Computed values

[r2SCAN] spinel Li2Mn3NiO8: largest atomic moment = 2.50 μB, magnetisation = 0.60 T, lead of parallel spins over the best other order = -35 meV per magnetic atom; vs lab value: ordered moment = 2.8 μB (cation-ordered cubic spinel, for Mn, 5 K, neutron powder diffraction), saturation moment per atom = 0.4571 μB (cation-ordered cubic spinel, powder, 2 K, VSM magnetization isotherm)
[r2SCAN+rVV10] Cl8CoGdH32N16Zn2 (P2/m, No. 10) (remark: the magnetic order is undecided): largest atomic moment = 6.82 μB, magnetisation = 0.10 T, lead of parallel spins over the best other order = -1 meV per magnetic atom